DFT results

formula	space group	functional	volume [Å³/atom]	measured
strontium bismuth nitride (Sr5Bi3N)	#193	r²SCAN+rVV10	32.0	-
roquesite (copper indium sulfide)	-	r2SCAN	21.2	volume = 21.04 Å³/atom (diffraction)
beta-PdCu	-	r2SCAN	13.2	volume = 13.34 Å³/atom (diffraction)
double perovskite LiBa2ReO6	Fm-3m	r2SCAN	13.4	-